Task: estimate the LDA result for PtSSe [P6₃mc] (remark: doubtful: it includes the strain energy of another functional's geometry).
Answer: enthalpy of formation 0.00 eV/atom

Q: What does PBE give for AgScF₄ [R3̄m]?
A: The enthalpy of formation is -2.88 eV/atom.

Q: What does PET-OMAD-S (machine-learned potential) give for Ti4NbN5 [R-3m]?
A: The enthalpy of formation is -1.81 eV/atom.

Task: estimate the PBEsol result for HfZn2Ga [P4/mmm].
Answer: enthalpy of formation -0.38 eV/atom

Task: estimate the WC result for MgTiO3 [P4mm] (remark: doubtful: it includes the strain energy of another functional's geometry).
Answer: enthalpy of formation -2.89 eV/atom
In experiments on MgTiO3 (R-3), the formation enthalpy is -1570 kJ/mol (298 K, Kubaschewski's thermochemical tables).

Q: What does PET-OMat-S (machine-learned potential) give for Al₃P₂As [Imm2]?
A: The enthalpy of formation is -0.58 eV/atom.

Q: What does LDA give for Zr₂S₃Se [P3m1]?
A: The enthalpy of formation is -1.71 eV/atom.

Task: estimate the PBE+U result for Mg2Cr3FeO8 [C2/m].
Answer: enthalpy of formation -2.50 eV/atom

Task: estimate the PET-OMat-S (machine-learned potential) result for Fe₃Sn₂ [R3̄m].
Answer: enthalpy of formation 0.01 eV/atom

Q: What does PBEsol give for Mn2Ir3Au3 [P-4m2]?
A: The enthalpy of formation is 0.09 eV/atom.

Task: estimate the PBE result for FeBC [P6₃mc].
Answer: enthalpy of formation 0.05 eV/atom

Q: What does PBEsol give for Ca₂BeF₆ [Immm]?
A: The enthalpy of formation is -3.39 eV/atom.

Q: What does rev-vdW-DF2 give for ZrSi₄CGe₄ [R3m]?
A: The enthalpy of formation is 0.25 eV/atom.

Task: estimate the TPSS result for Pb₅C₃Ge₂ [R3m] (remark: doubtful: it includes the strain energy of another functional's geometry).
Answer: enthalpy of formation 1.06 eV/atom

Task: estimate the PBE result for GaAlS3 [R-3].
Answer: enthalpy of formation -0.78 eV/atom

Q: What does PBE+U give for Mg₂FeIrO₆ [P2₁/c]?
A: The enthalpy of formation is -2.01 eV/atom.

Task: estimate the PBEsol result for WZrSi₂ [Pmc2₁] (remark: doubtful: it relaxed to a cell whose proportions differ from the given one's by over 8%).
Answer: enthalpy of formation -0.43 eV/atom

Q: What does MS2 give for WReS2Te2 [P-6m2] (remark: doubtful: it includes the strain energy of another functional's geometry)?
A: The enthalpy of formation is -0.29 eV/atom.

Task: estimate the SevenNet-l3i5 (machine-learned potential) result for HfTi₂Cr₂N₅ [R3m].
Answer: enthalpy of formation -1.17 eV/atom

Q: What does LDA give for BaCdVO₄ [I4mm]?
A: The enthalpy of formation is -2.36 eV/atom.

Task: estimate the rev-vdW-DF2 result for SnZnO₂ [C2/m].
Answer: enthalpy of formation -1.28 eV/atom

Q: What does PET-MAD-S 1.6 (machine-learned potential) give for Y₂PCl₃ [P4/mmm]?
A: The enthalpy of formation is -2.11 eV/atom.

Task: estimate the MACE-MPA-0 (machine-learned potential) result for Hf₂SnGeO₈ [Cmmm].
Answer: enthalpy of formation -2.71 eV/atom

Task: estimate the r2SCAN+rVV10 result for VPtTe4 [P2/m] (remark: doubtful: it includes the strain energy of another functional's geometry).
Answer: enthalpy of formation -0.39 eV/atom